Calculations on Mo2NbTi (space group C2/m, no. 12) with DFT-PBE yield a volume of 16.4 Å³/atom.
With DFT-r2SCAN, we obtain for AlInYN3 (space group Imm2, no. 44) (at a pressure of 8 GPa) a lattice constant a of 3.153 Å, a lattice constant b of 4.618 Å, a lattice constant c of 9.492 Å, a density of 6.554 g/cm³, a mean distance to the nearest neighbour of 2.154 Å and a shortest distance from N to its first shell of neighbours of 2.083 Å.
With PBE+D3(BJ), we obtain for LiPtSb3 (space group I4mm, no. 107) a volume of 20.5 Å³/atom.
With MACE-MPA-0 (machine-learned potential), we obtain for CaCu5-type Co5La (space group P6/mmm, no. 191) (at a pressure of 12 GPa) a volume of 13.5 Å³/atom. Experiment gives Co5La (P6/mmm) at ambient pressure a volume of 14.96 Å³/atom (diffraction).